DFT results

## TiV3O8 (Pmmm)
HSE results
magnetic moment: 0.2 μB per atom

## B20 cobalt monosilicide (#198), [001] axis strained uniaxially by +2%
GFN1-xTB (tight binding) results
energy relative to the unstrained cell: 3.260 meV/atom
uniaxial stress, positive in tension: 4.427 GPa

## MnVO4 (Cmmm), -1% biaxial strain in the (001) plane
GGA-PBE results
density of states within about 0.2 eV of the Fermi level: 0.453 states/eV per atom
spin polarisation near the Fermi level: 12.83 %
largest spin moment on one atom: 2.818 μB
energy relative to the unstrained cell: 2.432 meV/atom
mean in-plane stress, positive in tension: -3.659 GPa

## VReS3Se (#156)
PBE+D3(BJ) results
density of states within about 0.2 eV of the Fermi level: 0.732 states/eV per atom
spin polarisation near the Fermi level: -6.94 %
largest spin moment on one atom: 0.524 μB

## Cu2In3Sn (#38)
PET-OMat-S (machine-learned potential) results
lowest optical phonon at the zone centre (negative if imaginary): 25.29 cm⁻¹

## double perovskite Ba2ZnMoO6, (001) plane strained biaxially by -2.25%, remaining dimensions unchanged
MACE-MPA-0 (machine-learned potential) results
energy relative to the unstrained cell: 11.73 meV/atom
mean in-plane stress, positive in tension: -6.529 GPa

## ReMnAl2Sn2 (P-4m2)
rSCAN results
computed band gap: 0.0 eV

## Pb2ZnI6 (P3m1)
GGA-PBEsol results
remark: doubtful: it includes the strain energy of another functional's geometry
formation energy: -0.7 eV per atom

## MgSc6HfO12 (#5), under biaxial strain of -1% in the (001) plane
SevenNet-l3i5 (machine-learned potential) results
energy relative to the unstrained cell: 1.466 meV/atom
mean in-plane stress, positive in tension: -1.621 GPa

## Ba2SrCaTi4O12 (#139)
DFT-LDA results
formation energy: -3.5 eV per atom

## Fe4Ni (#69), under biaxial strain of -2% in the (001) plane
DFT-LDA results
computed band gap: 0.0 eV

## Li4NCl (#166), (0001) plane strained biaxially by -3%, remaining dimensions unchanged
GLLB-SC results
remark: doubtful
hole mass (harmonic mean over directions): 1.249 m_e

## Ag2InN2I (#119), under biaxial strain of +1.5% in the (001) plane
vdW-DF-C09 results
computed band gap: 0.0 eV

## Mn3Sn (#139), under biaxial strain of +2.4% in the (001) plane
GGA-PBEsol results
strain normal to the (001) plane: -2.496 %

## Mg4ZnO5 (Immm)
SevenNet-l3i5+D3(BJ) (machine-learned potential) results
lowest optical phonon at the zone centre (negative if imaginary): 139.7 cm⁻¹

## TaW2 (#69), under biaxial strain of +1.5% in the (001) plane
r²SCAN results
density of states within about 0.2 eV of the Fermi level: 0.453 states/eV per atom
mean Fermi velocity: 7.403 10⁵ m/s
energy relative to the unstrained cell: 9.171 meV/atom
mean in-plane stress, positive in tension: 5.661 GPa

## La3TiAl2O9 (#65), under biaxial strain of +1.6% in the (001) plane
GGA-PBEsol results
volume: 11 Å³ per atom

## Ta2NbWCo12 (#139)
PET-OMAD-S (machine-learned potential) results
volume: 11 Å³ per atom

## HfZr3O8 (#115), under biaxial strain of -0.75% in the (001) plane
HSE06@PBE results
computed band gap: 6.2 eV

## MgScGaO4 (R3m), -1.5% biaxial strain in the (0001) plane
r²SCAN results
remark: doubtful
hole mass (harmonic mean over directions): 1.503 m_e

## Hf2Sn2S7Se (#8), under biaxial strain of +2% in the (001) plane
HSE06@PBE results
computed smallest direct gap: 0.950 eV

## Pd6GeSi2 (P-6)
PET-MAD-S 1.6 (machine-learned potential) results
lowest optical phonon at the zone centre (negative if imaginary): 58.34 cm⁻¹

## C14 Laves phase TiFe2
GGA-PBEsol results
volume: 12 Å³ per atom
experiment: volume = 13.00 Å³/atom (diffraction)

## SbBN2 (#146)
HSE06@PBE results
computed band gap: 3.5 eV

## Re2Se4Cl5 (P1)
TASK results
magnetic moment: 0.1 μB per atom

## Cu3Al5 (#6), [100] axis strained uniaxially by +1%
GGA-PBE results
remark: doubtful
energy relative to the unstrained cell: 0.611 meV/atom

## Ir3VO8 (#65)
GGA-PBE results
computed band gap: 0.0 eV

## cesium peroxide (#71), under an applied pressure of 4 GPa
revPBE results
volume: 25 Å³ per atom
experiment: CsO (Immm) at ambient pressure: volume = 26.11 Å³/atom (diffraction)

## SnGeSe4 (#10), under biaxial strain of +3% in the (100) plane
PBE+D3(BJ) results
longest distance from Ge to its first shell of neighbours: 2.645 Å
strain normal to the (100) plane: -5.459 %

## PtIr3GeSi3 (#6)
GGA-PBEsol results
lattice constant a: 5.492 Å
lattice constant b: 3.454 Å
lattice constant c: 6.171 Å
density: 13.18 g/cm³
mean distance to the nearest neighbour: 2.416 Å
β of the conventional cell: 90.42 °

## Sr2RuSnO6 (#87), [001] axis strained uniaxially by -0.8%
GGA-PBEsol results
volume: 13 Å³ per atom

## SnSiS2Se2, ultrathin sheet
HSE results
computed smallest direct gap: 1.474 eV